Simulation summary

the Na2TiO3(001) surface (space group C2/c) (10.0 Å thick film) was studied in LAK, where its calculated smallest direct gap equals 3.776 eV.

Within DFT (LDA), the ordered In0.8Ga0.2As(100) surface (space group I-4m2) (4.2 Å thick film) is found to have a calculated smallest direct gap of 1.226 eV. Experimentally, In0.8Ga0.2As (alloy, zinc blende, F-43m) has a band gap of 0.51 eV (film, 300 K, photoluminescence).

the Tl2HgBr4(110) surface (space group C2/m) (8.4 Å thick film) was studied in SCAN, where its calculated smallest direct gap equals 3.124 eV.

Within HSE12, the (100) surface of Pb3Sn2Se2Te3 (space group C2/m) (12.7 Å film) is found to have a calculated smallest direct gap of 0.885 eV.